CaNi$_{2}$O$_{5}$(100) slab (Pmmn, no. 59), 3.6 Å film
functional: r²SCAN+rVV10
calculated band-gap energy: 0.80 eV

MgZr2Au3 (P4/mmm)
functional: r²SCAN
calculated band-gap energy: 0.00 eV

TeO3 (R-3c)
functional: HSE06
calculated band-gap energy: 2.92 eV
measured: band gap 3.25 eV (VF3-type rhombohedral (phase I, beta-TeO3), powder)

ordered InP$_{0.25}$As$_{0.5}$Sb$_{0.25}$(100) slab (I$\bar{4}$2m, no. 121), 9.2 Å film
functional: PBEsol
calculated band-gap energy: 0.00 eV

Lu$_{5}$Ir$_{2}$(001) slab (C2/c, no. 15), 7.0 Å film
functional: HISS
calculated band-gap energy: 0.00 eV

SrZnSi (P63/mmc), (11-20) surface, 6.4 Å film
functional: HSE06
remark: doubtful
calculated band-gap energy: 0.20 eV

NiTa$_{2}$Se$_{6}$ (C2/m, no. 12), ultrathin sheet, 1 layer
functional: HSE06+D3(BJ)
calculated band-gap energy: 0.00 eV

Mn$_{2}$GeSe$_{4}$ (I$\bar{4}$2m, no. 121)
functional: HSE06
remark: not the ground state
calculated band-gap energy: 1.61 eV

Sc$_{3}$Ru$_{2}$Ir (P4/mmm, no. 123)
functional: HSE06
calculated band-gap energy: 0.00 eV

Zr$_{2}$TaGe$_{6}$(001) slab (C222, no. 21), 6.9 Å film
functional: HSE06
calculated band-gap energy: 0.00 eV

YAgSnTe$_{3}$(010) slab (P2$_{1}$/m, no. 11), 8.5 Å film
functional: HISS+SOC
calculated band-gap energy: 1.41 eV

KAt (Fm-3m)
functional: HSE06
calculated band-gap energy: 3.85 eV

AgAl$_{6}$(11$\bar{2}$0) slab (R$\bar{3}$m, no. 166), 7.2 Å film
functional: TASK
calculated band-gap energy: 0.00 eV

KScS$_{2}$(11$\bar{2}$0) slab (R$\bar{3}$m, no. 166), 5.7 Å film
functional: LDA
calculated band-gap energy: 1.39 eV

BaAg2GeS4 (I222)
functional: HSE06
calculated band-gap energy: 1.67 eV
measured: BaAg2GeS4 (tetragonal, I-42m): band gap 2.12 eV

ZrTi$_{2}$V$_{2}$N$_{5}$(110) slab (I4/mmm, no. 139), 8.5 Å film
functional: r²SCAN+SOC
calculated band-gap energy: 0.00 eV

RaAg$_{2}$SnSe$_{4}$(100) slab (I222, no. 23), 10.5 Å film
functional: r²SCAN
remark: doubtful: the cells may differ in a second way, such as a distortion that only some of them made, so their differences needn't come from the stated change
calculated band-gap energy: 1.08 eV

TiNb2Mo (F-43m), (110) surface, 9.1 Å film
functional: r²SCAN
calculated band-gap energy: 0.00 eV

ordered Mg$_{0.25}$Zn$_{0.75}$O (P2$_{1}$/m, no. 11)
functional: HSE06
calculated band-gap energy: 3.37 eV
measured: Mg0.25Zn0.75O (alloy, P63mc): band gap 3.83 eV (film, optical absorption)

KAgInCl$_{6}$ (C2, no. 5)
functional: r²SCAN-L
calculated band-gap energy: 0.00 eV

In$_{3}$Ga$_{3}$STe$_{5}$ (Cm, no. 8), ultrathin sheet, 2 layers
functional: SOGGA
calculated band-gap energy: 0.95 eV

CaLa$_{2}$Ru(100) slab (C2/m, no. 12), 12.6 Å film
functional: HSE12
calculated band-gap energy: 0.00 eV

Al2MoO6 (P42/mnm), (100) surface, 9.0 Å film
functional: LAK
calculated band-gap energy: 1.08 eV

PdCuZnAl(110) slab (P4mm, no. 99), 12.9 Å film
functional: HISS
calculated band-gap energy: 0.00 eV

Hf$_{2}$ZrS$_{3}$Se$_{3}$ (P31m, no. 157), ultrathin sheet, 2 layers
functional: mTASK
calculated band-gap energy: 1.61 eV

VCrRh10 (Cm)
functional: HSE06
calculated band-gap energy: 0.00 eV

V$_{3}$RuCN (C2, no. 5)
functional: PBEsol
calculated band-gap energy: 0.00 eV

Mg$_{6}$S$_{5}$Se (C2/m, no. 12)
functional: HSE12s
calculated band-gap energy: 3.59 eV

ordered Ag$_{2}$HgSnSe$_{1.5}$S$_{2.5}$ (P1, no. 1)
functional: LDA
calculated band-gap energy: 0.00 eV

ThN, (001) thin film, about 13 Å thick, with Zr for the outermost Th
functional: HISS
calculated band-gap energy: 0.00 eV

Ti4Ta4W3 (C2/m), (110) surface, 8.9 Å film
functional: HSE06
calculated band-gap energy: 0.00 eV

ordered GaGeTe$_{0.25}$S$_{0.75}$ (Pm, no. 6)
functional: HSE06+D3(BJ)
calculated band-gap energy: 0.90 eV